[DFT-r2SCAN] Al2Pt4MgLa (R-3m): volume = 17.9 Å³/atom
[DFT-r2SCAN] PdCa6Si2 (P-62m): volume = 27.5 Å³/atom
[DFT-r2SCAN] Rh7Ni2Y3 (R-3m): volume = 16.5 Å³/atom
[DFT-r2SCAN] InPd5Mn4 (Pmmm): volume = 15.3 Å³/atom
[r2SCAN+rVV10] C12H26Br2N2O2 (P-1): volume = 8.6 Å³/atom [measured: volume 9.04 Å³/atom (173 K, diffraction)]
[DFT-r2SCAN] Ba2SrMoO6 (I4/m): volume = 15.7 Å³/atom
[DFT-r2SCAN] YCo2Si4 (Pnma): volume = 13.9 Å³/atom
[DFT-r2SCAN] Rh2Ca3As3 (Cmcm): volume = 20.4 Å³/atom
[DFT-r2SCAN] InZr4N2S (P-6m2): volume = 16.2 Å³/atom
[DFT-r2SCAN] Sn2PdLa (P21/m): volume = 25.4 Å³/atom
[DFT-r2SCAN] lithium tetrafluoroaluminate (P21/c): volume = 9.7 Å³/atom
[DFT-r2SCAN] Nb2SnBa3O9 (P-3m1): volume = 15.5 Å³/atom
[r2SCAN+rVV10] Cu2CeBaCl8 (P-3): volume = 25.2 Å³/atom
[DFT-r2SCAN] Ga2Ti5Si (I4/mcm): volume = 16.2 Å³/atom
[DFT-r2SCAN] Al9FeSr (P63/mmc): volume = 17.9 Å³/atom
[r2SCAN+rVV10] UAc2Sr3P6 (C2/m): volume = 28.3 Å³/atom